{"formula": "MoSeTe", "case": "sheet", "xc": "SevenNet-l3i5 (machine-learned potential)", "remark": "without LO-TO splitting", "maximum zone-center phonon frequency (no LO-TO splitting) [cm-1]": 314}
{"formula": "Li8FeO5F", "sg": "P63", "xc": "PBE+U", "enthalpy of formation [eV/atom]": -2.2}
{"formula": "SnSiO4", "sg": "F-43m", "xc": "PBE", "frequency of the lowest Γ-point optical mode (negative values denote imaginary frequencies) [cm-1]": -140.6}
{"formula": "ZrHf3O8", "sg": "C2/m", "case": "at 6 GPa", "xc": "HSE06", "computed smallest direct gap [eV]": 5.599}
{"formula": "Zr3TiO8", "sg": "P4/mmm", "xc": "r2SCAN", "average volume per atom [Å3/atom]": 11}
{"formula": "Ge7Si", "sg": "R3", "xc": "LDA", "enthalpy of formation [eV/atom]": 0.1}
{"formula": "Ga4PAs2Sb", "sg": "Pmm2", "xc": "GFN1-xTB (tight binding)", "Voigt–Reuss–Hill shear modulus [GPa]": 27.03, "isotropic Young's modulus in the Voigt–Reuss–Hill (VRH) scheme [GPa]": 70.51, "Poisson's ratio (Voigt–Reuss–Hill average)": 0.304, "hardness (Vickers, empirical estimate) [GPa]": 4.082, "polycrystalline longitudinal sound velocity [km s⁻¹]": 4.442, "S-wave velocity of the polycrystalline material [km s⁻¹]": 2.357}
{"formula": "Sc2In2Al3N7", "sg": "R3m", "xc": "r2SCAN", "m_e* [m0]": 0.59}
{"formula": "quartz (SiO2)", "sg": "P3221", "observed": "highest zone-centre phonon = 1157 cm⁻¹ (1.5 K, infrared reflectivity fit)", "xc": "WC", "remark": "without LO-TO splitting", "maximum zone-center phonon frequency (no LO-TO splitting) [cm-1]": 1093}
{"formula": "Bi3SbTe6", "case": "sheet, -3% biaxial strain in its plane", "xc": "HSE06", "conduction band minimum below the vacuum level [eV]": 3.7}
{"formula": "K2NaCl3", "sg": "P-3m1", "xc": "r²SCAN+D3(BJ)", "average volume per atom [Å3/atom]": 27}
{"formula": "GeSi3O8", "sg": "C2/m", "xc": "PBEsol", "direction-averaged hole mass m_h (harmonic mean) [m0]": 1.260}
{"formula": "Mg2PtPd", "sg": "Fm-3m", "case": "+0.5% uniaxial strain along [111]", "xc": "LDA", "average DOS within approximately ±0.2 eV of the Fermi level [states/eV per atom]": 0.356, "mean carrier speed at the Fermi energy [10⁵ m/s]": 7.952}
{"formula": "TaTiN", "sg": "P4/nmm", "case": "+0.5% biaxial strain in the (100) plane", "xc": "r2SCAN", "computed energy gap [eV]": 0.0}
{"formula": "W7Mo", "sg": "P-4m2", "xc": "rVV10", "average DOS within approximately ±0.2 eV of the Fermi level [states/eV per atom]": 0.386}
{"formula": "ScAlO3", "sg": "Cm", "case": "-3.6% uniaxial strain along [001]", "xc": "PBE", "m_e* [m0]": 0.85}
{"formula": "MgIn2SnO6", "sg": "P-6m2", "xc": "MACE-MPA-0 (machine-learned potential)", "c44 [GPa]": 54.51, "Poisson's ratio (Voigt–Reuss–Hill average)": 0.401}
{"formula": "MoCrB8", "sg": "C2/m", "case": "at 9 GPa", "xc": "PBE", "average DOS within approximately ±0.2 eV of the Fermi level [states/eV per atom]": 0.097}
{"formula": "CdCl2-type NiCl2", "sg": "R-3m", "observed": "bulk modulus = 25.3 GPa", "xc": "LDA", "bulk modulus B [GPa]": 40}
{"formula": "GeSSe", "case": "sheet", "xc": "PBE", "enthalpy of formation [eV/atom]": -0.2}
{"formula": "Ni3Ag2CuSn2", "sg": "Pm", "case": "+1.5% biaxial strain in the (010) plane, other dimensions held", "xc": "PBEsol", "average DOS within approximately ±0.2 eV of the Fermi level [states/eV per atom]": 0.498, "elastic strain energy [meV atom⁻¹]": 5.672, "average in-plane stress (tensile positive) [GPa]": 4.134}
{"formula": "Sn4SeS3", "sg": "Pm-3m", "xc": "MACE-MPA-0 (machine-learned potential)", "frequency of the lowest Γ-point optical mode (negative values denote imaginary frequencies) [cm-1]": -86.54}
{"formula": "Rb2PtF6", "sg": "P-3m1", "case": "+0.75% shear strain between [11-20] and [1-100]", "observed": "unstrained Rb2PtF6 (P-3m1): refractive index = 1.542 (powder, at 589 nm, in the basal plane, grain immersion in white light)", "xc": "PBE", "frequency of the lowest Γ-point optical mode (negative values denote imaginary frequencies) [cm-1]": 49.89, "average ε_∞": 2.328, "polarization-averaged long-wavelength refractive index": 1.526}
{"formula": "Ruddlesden-Popper Ba2SnO4", "case": "+1.5% biaxial strain in the (110) plane", "observed": "unstrained Ba2SnO4 (I4/mmm): volume = 16.17 Å³/atom (diffraction)", "xc": "MACE-MPA-0 (machine-learned potential)", "average volume per atom [Å3/atom]": 17}